Simulation summary

hybrid DFT (HSE06) predicts that the (10$\bar{1}$0) face of FeCo$_3$ intermetallic (space group P$\bar{3}$m1, trigonal) (t$_{film}$ = 8.5 Å) has a calculated band gap of 0.0 eV.
HISS gives the (110) face of Hf$_2$CrRh intermetallic (space group P4/mmm, tetragonal) (t$_{film}$ = 6.8 Å) a calculated band gap of 0.0 eV.
TASK gives manganese palladium antimonide (MnPd$_6$Sb) (space group P4/mmm, tetragonal) a calculated band gap of 0.0 eV.
hybrid DFT (HSE06) gives Al$_2$As$_4$BIn (space group R3m, rhombohedral) a calculated band gap of 0.2 eV.
HSE03 predicts that a sheet of TaMoS2Te2 (space group Pm) (1 layer) has a calculated band gap of 0.0 eV.
DFT-LDA gives the (0001) face of cobalt gallium germanide (Co$_2$GaGe$_2$) (space group P$\bar{3}$m1, trigonal) (t$_{film}$ = 9.4 Å) a calculated band gap of 0.0 eV.
DFT (r2SCAN) predicts that a (10-10) film of Ti6SnSb2 (about 12 Å thick (on the ordered crystal's own axes), with Hf for the outermost Ti) has a calculated band gap of 0.0 eV.
optB88-vdW gives SeSr$_3$Te$_2$(001) surface (space group Immm, orthorhombic) (t$_{film}$ = 6.9 Å) a calculated band gap of 1.0 eV.
hybrid DFT (HSE06) predicts that BiBrCaS$_2$ (space group C2/m, monoclinic) has a calculated band gap of 2.7 eV.
DFT (PBEsol) predicts that Pb$_6$S$_5$Te(110) surface (space group P2/m, monoclinic) (t$_{film}$ = 11.0 Å) has a calculated band gap of 0.8 eV.
HSE12s gives the (110) face of Sc$_5$RhAu$_4$ intermetallic (space group P4/mmm, tetragonal) (t$_{film}$ = 9.4 Å) a calculated band gap of 0.0 eV.
hybrid DFT (HSE06) gives As$_2$In$_3$P(100) surface (space group Imm2, orthorhombic) (t$_{film}$ = 4.3 Å) a calculated band gap of 2.3 eV. In experiments on bulk As2In3P (alloy, F-43m), the band gap is 0.7 eV (0 K, transmission edge and photoluminescence).
MS2 predicts that a 2D slab of thorium nitride iodide (space group P4/nmm, tetragonal) (2-layer-thick film) has a calculated band gap of 2.9 eV.
evGW0@r2SCAN gives ordered Ba$_{0.25}$Sr$_{0.75}$O (space group Amm2, orthorhombic) a calculated band gap of 3.6 eV.
r2SCAN+D3(BJ) gives a 2D slab of tantalum palladium nickel telluride (TaPdNiTe$_3$) (space group P2$_1$/m, monoclinic) (2-layer-thick film) a calculated band gap of 0.0 eV.
hybrid DFT (HSE06) predicts that gallium aluminum indium nitride (Ga$_2$Al$_3$InN$_6$) (space group P1, triclinic) has a calculated band gap of 3.4 eV.